DFT results

PBE+D3(BJ) gives S2Zr (space group No. 186) a theoretical bandgap of 0.8 eV. Experimentally, S2Zr (1T, P-3m1) has a band gap of 1.7 eV. PBEsol predicts that HfN6Ti5 (space group No. 187) has a theoretical bandgap of 0.0 eV. r2SCAN+D3(BJ) predicts that Pt2Se3Te (space group No. 164) ((0001)-plane biaxial strain: -1%) has a theoretical bandgap of 0.0 eV. PBEsol gives CHf2N3Zr2 (space group No. 187) (using the Hf2Mo2CN3 cell parameters) a theoretical bandgap of 0.0 eV. PBE predicts that HfTiO4 (space group P21/c) has a theoretical bandgap of 2.1 eV. In the lab, HfTiO4 (orthorhombic, Pbcn) shows an optical gap of 3.42 eV (film, annealed, indirect allowed transition, XPS Hf:Ti 0.38:0.62, optical absorption). LDA predicts that L10 GaTi has a theoretical bandgap of 0.0 eV. r2SCAN gives Al2AsP (space group No. 6) (ε = +1.6% along [010], all other strain components zero) a theoretical bandgap of 1.7 eV. PBE gives ZnCdSc4Se8 (space group C2) a theoretical bandgap of 1.9 eV. vdW-DF-C09 predicts that AsGaInSb (space group No. 160) has a theoretical bandgap of 0.0 eV. PBE gives CdMgTe2 (space group No. 156) (applied [1-100]–[0001] shear of +4.5%) a theoretical bandgap of 1.2 eV. PBEsol gives Al2AsSb (space group No. 160) (applied [0001]–[1-100] shear of +3.6%) a theoretical bandgap of 0.4 eV. LDA gives Mn2O5Sr2 (space group No. 123) (initial space group Cmmm) (remark: not the ground state) a theoretical bandgap of 0.0 eV.